DFT results

With PBEsol, we obtain for Ge4NiPtRu2 in Pm, #6 (+1% uniaxial strain along [100]) an electronic DOS in a window of about ±0.4 eV centered on the Fermi energy of 0.429 states/eV per atom, a strain-induced change in total energy of 0.746 meV/atom and a uniaxial normal stress (compression negative) of 1.557 GPa.
With r2SCAN, we obtain for Sr4ZrTi3O12 in Pmmm a distance from Zr to its farthest first-shell neighbor of 2.075 Å.
With PBEsol, we obtain for BeS2 in Cccm, #66 (+4.5% biaxial strain in the (001) plane, other dimensions held) (remark: doubtful) a static k value of 9.4.
With PBE+D3(BJ), we obtain for ordered AlSe0.75S0.25 in P3m1, #156 (+3% biaxial strain in the (0001) plane) a calculated minimum direct energy gap of 1.532 eV.
With PBEsol, we obtain for anatase-type O2Sn in I4_1/amd, #141 an average volume per atom of 13.8 Å³ per atom. When O2Sn (P42/mnm) is measured, the volume is 11.91 Å³/atom (diffraction).
With PET-OMAD-S (machine-learned potential), we obtain for InN7Sc5Y in Cm, #8 (-2% biaxial strain in the (001) plane) an average volume per atom of 11.5 Å³ per atom.
With r2SCAN, we obtain for BiNaO2 in R-3m, #166 an average volume per atom of 15.0 Å³ per atom. In the lab, BiNaO2 (C2/c) shows a volume of 15.60 Å³/atom (diffraction).
With r2SCAN, we obtain for SrZrSe3 in P63/mmc (at 1 GPa) an average volume per atom of 27.3 Å³ per atom.
With PET-OMat-S (machine-learned potential), we obtain for AsB2N in P-6m2, #187 (remark: doubtful: it includes the strain energy of another functional's geometry) an E_form of 0.70 eV atom⁻¹.
Calculations on CrF6Rb3 in I4/mmm, #139 with PBEsol yield a D_calc of 3.667 g cm⁻³, an average nearest-neighbor distance of 2.145 Å, an a of 6.403 Å, a unit cell dimension c of 9.331 Å and a ⟨d⟩ from the Cr site to its 4 NNs of 1.893 Å.
With GFN1-xTB (tight binding), we obtain for fcc Pd (-2% biaxial strain in the (001) plane) a strain-induced change in total energy of -0.428 meV/atom and an avg. in-plane stress (+ = tension) of -0.756 GPa.
With PBE, we obtain for cubic double perovskite CrO6Sr2W a calculated bandgap energy of 0.00 eV.
Calculations on NiPtSi in F-43m, #216 with LDA yield an electronic DOS in a window of about ±0.2 eV centered on the Fermi energy of 0.634 states/eV per atom and an avg. Fermi velocity v_F of 6.431 10⁵ m/s.
With r2SCAN, we obtain for As2BiMg3P in P-6m2, #187 a lowest Γ-point phonon frequency excluding acoustic modes (imaginary reported as negative) of 26.20 cm⁻¹.
Calculations on AlInO3 in R32, #155 with HSEsol yield a calculated minimum direct energy gap of 4.152 eV.
Calculations on a two-dimensional crystal of BiSb3Se2Te4 (+1.6% uniaxial strain in its plane, at right angles to a shortest lattice vector) with HSE06 yield an electron affinity of 4.32 eV.
With GFN1-xTB (tight binding), we obtain for MoSSe in P-6m2 (+3.6% biaxial strain in the (0001) plane) (remark: doubtful: it relaxed to a cell whose proportions differ from the given one's by over 8%) a strain-induced change in total energy of 24.63 meV/atom and an avg. in-plane stress (+ = tension) of 5.465 GPa.
Calculations on Ga3AlAs4 in Pmm2 (-1% biaxial strain in the (100) plane) with PET-OMAD-S (machine-learned potential) yield a strain-induced change in total energy of 1.928 meV/atom and an avg. in-plane stress (+ = tension) of -1.375 GPa.
With r2SCAN, we obtain for Co3CrF12Rb2 in C2/m, #12 a magnetic moment of 0.01 μB/atom.
With PBE+D3(BJ), we obtain for Ge5SiN8 in F-43m (+4.5% uniaxial strain along [111], other dimensions held) an electron band mass of 0.34 m_e.
Calculations on fluorite-type IrO2 with WC (remark: doubtful: it includes the strain energy of another functional's geometry) yield an energy difference ΔE vs. the rutile-type polymorph of 406.8 meV/atom.
Calculations on PSn in I4mm, #107 with PBE+D3 yield an electronic DOS in a window of about ±0.2 eV centered on the Fermi energy of 0.249 states/eV per atom and an avg. Fermi velocity v_F of 13.56 10⁵ m/s.
Calculations on KO6Sn2Y in Amm2, #38 (started as Cm) with r2SCAN yield an average volume per atom of 13.3 Å³ per atom.
Calculations on In4S2SeTe in P3m1, #156 with SevenNet-l3i5+D3(BJ) (machine-learned potential) yield an E_form of -0.47 eV atom⁻¹.
Calculations on a sheet of Hf2Pt2Se3S5 with r2SCAN+rVV10 yield an electron affinity of 4.82 eV.
Calculations on S3Sb2 in Pnma, #62 with PBE+D3(BJ) yield a D_calc of 4.821 g cm⁻³, an average nearest-neighbor distance of 2.545 Å, an a of 11.16 Å, a lattice constant b of 3.842 Å, a unit cell dimension c of 10.91 Å and an average first-shell bond length around the S site of 2.593 Å. Measurements on S3Sb2 (Pnma) find a density of 4.64 g/cm³ (black, 298 K) and a = 11.311, b = 3.836, c = 11.227 Å (300 K, powder XRD, on the paper's own axes).
Calculations on Cs in Im-3m (-2.4% uniaxial strain along [001]) with PET-OMAD-S (machine-learned potential) yield a strain-induced change in total energy of -0.626 meV/atom and a uniaxial normal stress (compression negative) of 0.066 GPa.
With PBE, we obtain for a sheet of CrMoO6 (on the lattice of WMoO6) (remark: doubtful) an electronic DOS in a window of about ±0.2 eV centered on the Fermi energy of 0.170 states/eV per atom.
With PET-OMat-S (machine-learned potential), we obtain for Co3Fe in P-3m1, #164 a Hill shear modulus of 54.67 GPa, a VRH-averaged elastic modulus E of 144.3 GPa, an elastic constant C11 of 238.6 GPa, an elastic constant C12 of 126.2 GPa, an elastic constant C13 of 55.80 GPa and an elastic constant C33 of 252.2 GPa.
With SevenNet-0 (machine-learned potential), we obtain for ordered Cd0.5Mg0.5Pt2 in P-6, #174 a Hill shear modulus of 29.97 GPa, a VRH-averaged elastic modulus E of 84.53 GPa, an elastic constant C11 of 190.9 GPa, an elastic constant C12 of 127.4 GPa, an elastic constant C13 of 138.0 GPa and an elastic constant C33 of 234.1 GPa.
Calculations on monoclinic AlNbO4 (+1.8% shear strain between [001] and [010]) with PBEsol yield an average nearest-neighbor distance of 1.859 Å, a distance from aluminum to the closest atom in its first coordination shell of 1.853 Å and a distance from Al to its farthest first-shell neighbor of 1.978 Å.
Calculations on HfO6Sr2Ti in Amm2, #38 (started as Cm) with r2SCAN yield a D_calc of 6.295 g cm⁻³, an average nearest-neighbor distance of 2.078 Å, an a of 7.951 Å, a lattice constant b of 5.724 Å and a unit cell dimension c of 5.768 Å.